compound & space group & case & functional & remark & result & experiment \\
\hline
cubic S & Pm-3m & - & r²SCAN & - & B0 92 GPa & S (Fddd): bulk modulus = 7.61 GPa (298 K) \\
TaCr2 & P63/mmc & (10-10) surface, 8.4 Å film & PBEsol & doubtful & workfunction 4.4 eV & - \\
MgZn3O4 & P3m1 & neutral Zn-on-Mg antisite, 32-atom cell, from the pure elements & PBE & - & defect formation enthalpy ΔHf 2.4 eV & - \\
CaF2-type CoSi2 & - & (111) slab, 6.1 Å thick film & LDA & - & N(E) within ~0.2 eV of EF 0.557 states/eV per atom & - \\
AlN & - & (11-20) slab, 9.4 Å thick film & SCAN & - & electron affinity 2.6 eV & AlN (wurtzite, P63mc): electron affinity = 1.9 eV (298 K) \\
tetragonal HgBa2CuO4 & P4/mmm & - & PBEsol & - & N(E) within ~0.4 eV of EF 0.108 states/eV per atom & - \\
orthorhombic LiAg3O2 & Ibam & - & PBE & - & volume per atom 15 Å³/atom & volume = 14.10 Å³/atom (diffraction) \\
VSn2PtS8 & P2 & sheet, 2 layers & vdW-DF2 & - & theoretical electronic band gap 0.0 eV & - \\
RuNiAl2 & P4/mmm & (110) surface, 8.4 Å film & SevenNet-0 (machine-learned potential) & - & E_surf 1.7 J/m^2 & - \\
ScZr2TaO8 & I-4 & - & PBEsol & - & reciprocal of the direction-averaged inverse hole effective mass 1.699 mₑ & - \\
trigonal VS2 & P-3m1 & - & PBE & - & N(E) within ~0.2 eV of EF 0.698 states/eV per atom; average Fermi velocity 3.322 10⁵ m/s & - \\
3R-AgInO2 & - & (10-10) slab, 4.8 Å thick film & SevenNet-l3i5 (machine-learned potential) & - & E_surf 1.2 J/m^2 & - \\
orthorhombic SnSiO4 & Cmmm & neutral V(O) (4-fold site), 24-atom host supercell, chemical potentials taken from the elemental phases & r²SCAN & - & defect formation enthalpy ΔHf 4.0 eV & - \\
rock-salt AgCl & Fm-3m & Na substituting for Ag, 1 in 16 & HSE06@PBE & - & theoretical largest energy gap near the Fermi level 2.442 eV; theoretical energy gap between occupied and unoccupied states 2.442 eV & undoped AgCl (Fm-3m): band gap = 3.3 eV (approximate) \\
rhombohedral LiYNCl & R3m & (11-20) slab, 3.5 Å thick film & PBE & - & E_surf 0.7 J/m^2 & - \\
AuNiO2 & P-4m2 & Cl substituting for O (next to 4 Ni), 12.5% Cl & BLYP & - & N(E) within ~0.4 eV of EF 0.665 states/eV per atom & - \\